First-principles data

Calculations on MgPd2Sn2 in P-3m1 with DFT-r2SCAN yield an E_f of -0.54 eV per atom. With DFT-r2SCAN, we obtain for PdAs2O6 in P-31m an E_f of -1.09 eV per atom. Calculations on cupromolybdite (Cu3Mo2O9) with r²SCAN+U+rVV10 yield an E_f of -1.42 eV per atom. With DFT-r2SCAN, we obtain for PdGa2 in #225 an E_f of -0.44 eV per atom. Calculations on Pd15Cu4Cd in P4/mmm with r²SCANh yield an E_f of -0.12 eV per atom. Calculations on Ca2SnO4 in Pbca (no spin) with r²SCANh yield an E_f of -2.69 eV per atom. Calculations on BiThTe in #129 with r²SCAN+rVV10 yield an E_f of -1.09 eV per atom. With DFT-r2SCAN, we obtain for Sr2Pd3Si5 in #72 an E_f of -0.66 eV per atom. With r²SCAN+rVV10, we obtain for CuGaSnSe4 in #82 an E_f of -0.50 eV per atom. Calculations on CrSi in #198 with DFT-PBEsol yield an E_f of -0.37 eV per atom. When CrSi (P213) is measured, the formation enthalpy is -12.7 kcal/mol (298 K). Calculations on CuSn2As3 in #9 with optB86b-vdW yield an E_f of -0.04 eV per atom. Calculations on half-Heusler HfIrBi in #216 with r²SCAN+rVV10 yield an E_f of -0.70 eV per atom. Calculations on Th2C2Sb in #12 with DFT-r2SCAN yield an E_f of -0.72 eV per atom. With DFT-r2SCAN, we obtain for LiLaNi in #62 an E_f of -0.11 eV per atom. Calculations on Ti2Si in #140 with DFT-r2SCAN yield an E_f of -0.71 eV per atom. With DFT-r2SCAN, we obtain for DyZnAl in #194 an E_f of -0.51 eV per atom. Calculations on Mn4Fe2Ga3 in I4/mmm with DFT-r2SCAN yield an E_f of -0.10 eV per atom. With DFT-HSE06, we obtain for CoAl3O6 in #146 an E_f of -2.68 eV per atom. Calculations on Sr3Si2As4 in #15 with DFT-r2SCAN yield an E_f of -1.00 eV per atom. With r²SCAN+U, we obtain for CaNi2F6 in #162 an E_f of -2.94 eV per atom. With DFT-r2SCAN, we obtain for Li3SrPd in #107 an E_f of -0.22 eV per atom. With DFT-r2SCAN, we obtain for NbGaGe in #63 an E_f of -0.36 eV per atom. With DFT-r2SCAN, we obtain for ZrTaN in #129 an E_f of -1.27 eV per atom. With DFT-r2SCAN, we obtain for Gd3Ni8Sn4 in P63mc an E_f of -0.44 eV per atom. With DFT-r2SCAN, we obtain for Mn2Al in #139 an E_f of -0.19 eV per atom. Calculations on Hf2Ge in #140 with DFT-r2SCAN yield an E_f of -0.72 eV per atom. With DFT-r2SCAN, we obtain for cubic SrSi2 an E_f of -0.42 eV per atom. Experimentally, SrSi2 (I41/amd) has a formation enthalpy of -120.9 kJ/mol (298 K, Knudsen effusion mass spectrometry and weight loss). Calculations on Y2Rh12Ge7 in #174 with DFT-r2SCAN yield an E_f of -0.75 eV per atom. Calculations on FeRh6B3 in #36 with DFT-r2SCAN yield an E_f of -0.27 eV per atom. Calculations on BaPtH4 in #71 with DFT-r2SCAN yield an E_f of -0.65 eV per atom. With DFT-r2SCAN, we obtain for β-Sn in I41/amd an E_f of 0.13 eV per atom. When Sn (grey, Fd-3m) is measured, the formation enthalpy is -2 kJ/mol, or -0.021 eV/atom (298 K). With r²SCAN+rVV10, we obtain for Sr3SnCl8 in #139 an E_f of -2.48 eV per atom.